First-principles data

orthorhombic Ba<sub>2</sub>LaCu<sub>2</sub>InO<sub>7</sub> (No. 25) / PBEsol (remark: doubtful) / density of states N(E) averaged over approximately E<sub>F</sub> ± 0.4 eV 0.142 states/eV per atom
orthorhombic TiVGe<sub>4</sub> (No. 22), uniaxial [010] strain of +3% / r²SCAN / first-shell V bond distance (max.) 2.934 Å / strain averaged over the two transverse directions -0.333 %
rhombohedral Rb<sub>2</sub>SeCl<sub>3</sub>I<sub>3</sub> (No. 160), pressurized to 4 GPa / SevenNet-0 (machine-learned potential) / average volume per atom 30 A^3/atom
monoclinic AuCu<sub>5</sub>Sn<sub>6</sub> (No. 12), (010) biaxial strain, ε = +1.5% / BLYP / density of states N(E) averaged over approximately E<sub>F</sub> ± 0.4 eV 0.387 states/eV per atom
tetragonal K<sub>2</sub>TaNbO<sub>6</sub> (No. 123), shear strain of +5.4% between the [001] and [100] directions / PBE (remark: doubtful) / hole effective mass (harmonic mean over directions) 1.477 mₑ
SnMgSeTe (R3m) / PET-OMAD-S (machine-learned potential) / average volume per atom 26 A^3/atom
Sn₅SSeTe₃ (I4mm), under biaxial strain of +3% in the (110) plane / PBE / E<sub>strain</sub> 12.95 meV atom⁻¹ / mean biaxial stress (tension positive) 2.033 GPa
rhombohedral Li<sub>4</sub>CoZnIn<sub>2</sub> (No. 160) / PW91 / density of states N(E) averaged over approximately E<sub>F</sub> ± 0.2 eV 0.450 states/eV per atom
trigonal PdPtSbAs (No. 156) / PET-OMAD-S (machine-learned potential) (remark: without LO-TO splitting) / highest-frequency Γ mode without LO–TO splitting 199 cm^-1
B1 silver(I) chloride, uniaxial [110] strain of -0.75% / GFN1-xTB (tight binding) / electron band mass 0.74 mₑ [expt.: unstrained AgCl (Fm-3m): electron mass = 0.41 m_e (polaron)]
hexagonal LiNbS<sub>2</sub> (No. 187), (0001) biaxial strain, ε = -1% / SevenNet-0 (machine-learned potential) / average volume per atom 16 A^3/atom [expt.: unstrained LiNbS2 (P63/mmc): volume = 15.49 Å³/atom (diffraction)]
Ti2CuAl (P4/mmm), -0.5% biaxial strain in the (001) plane / EAM (force field) / E<sub>strain</sub> 0.106 meV atom⁻¹ / mean biaxial stress (tension positive) -0.219 GPa
tetragonal Sr<sub>2</sub>ZrNbO<sub>6</sub> (No. 123) / SevenNet-0 (machine-learned potential) / Voigt–Reuss–Hill shear modulus 71.48 GPa / aggregate Young's modulus Y (VRH) 186.2 GPa / elastic modulus C<sub>11</sub> 301.9 GPa / elastic modulus C<sub>12</sub> 80.86 GPa / elastic modulus C<sub>13</sub> 85.94 GPa / elastic modulus C<sub>33</sub> 303.9 GPa
trigonal TaWS<sub>3</sub>Te (No. 156) / r2SCAN+D3(BJ)-ATM / average volume per atom 21 A^3/atom
NaLaHfPbO₆ (F-43m, #216) / SevenNet-0 (machine-learned potential) (remark: without LO-TO splitting) / highest-frequency Γ mode without LO–TO splitting 838 cm^-1
tetragonal Li<sub>4</sub>ReO<sub>4</sub> (No. 87) / PBEsol (remark: doubtful) / mean bond length between the Re site and its 4 nearest neighbours 1.917 Å